HSE03 predicts that a (11-20) thin film of FePtO2 (thickness ≈ 8 Å, indices referred to the ordered cell, Co substituted for the outermost Fe) has a theoretical Eg of 0.00 eV.
r²SCAN-L predicts that In3Au4SbO8 (R-3m) has a theoretical Eg of 1.54 eV.
HSEsol predicts that the (100) surface of IrIn3 (Pnma) (7.5 Å film) has a theoretical Eg of 0.00 eV. Measurements on bulk IrIn3 (P42/mnm) find a band gap of 0 eV (metallic, no gap).
LDA predicts that a (101)-oriented surface of Fe2CaSi2 (I4/mmm) (7.2 Å thin film) has a theoretical Eg of 0.00 eV.
r²SCAN0 predicts that Mn2NiCoCa6O12 (R32) (remark: not the ground state) has a theoretical Eg of 4.09 eV.
HSE03 gives R-Nb2O5 (C2/m) a theoretical Eg of 3.60 eV. Experimentally, Nb2O5 (amorphous) has a band gap of 3.4 eV.
HSE06 predicts that a (100)-oriented surface of Al4YMg (Immm) (11.2 Å thin film) has a theoretical Eg of 0.00 eV.
HSE06 gives a (001) thin film of NaSbS2 (~11 Å thick, outermost Na replaced by Li) a theoretical Eg of 0.98 eV.
HSE06 predicts that the (001) surface of AgNO3 (P21212) (15.3 Å film) has a theoretical Eg of 4.02 eV.
PBEsol gives a (100)-oriented surface of Mo8Ti (C2/m) (12.0 Å thin film) a theoretical Eg of 0.00 eV.
HSE06 gives WPtSrO6 (P312) a theoretical Eg of 3.47 eV.
r2SCAN gives a (11-20) thin film of PdCo2La6 (thickness ≈ 14 Å, indexed as {10-10} in the underlying hexagonal cell, Y substituted for the outermost La) a theoretical Eg of 0.00 eV.